{"compound": "Cd4Zn2Se2Te3S", "space_group": "P1", "system": "ε_biax = +2% in the (100) plane", "method": "HSE", "lowest zone-centre optic mode frequency (negative when imaginary) [cm-1]": 38.21}
{"compound": "beta-NiMn", "method": "r2SCAN-L", "atomic volume [Å³ per atom]": 12.4, "expt.": "volume = 13.23 Å³/atom (diffraction)"}
{"compound": "Hf3SnO8", "space_group": "P2", "method": "r²SCAN", "mean high-frequency relative permittivity": 4.316, "polarization-averaged long-wavelength refractive index": 2.078}
{"compound": "BeZnCd2S2Se2", "space_group": "Pm", "method": "GW (G0W0@r2SCAN)", "calculated electronic band gap [eV]": 2.83}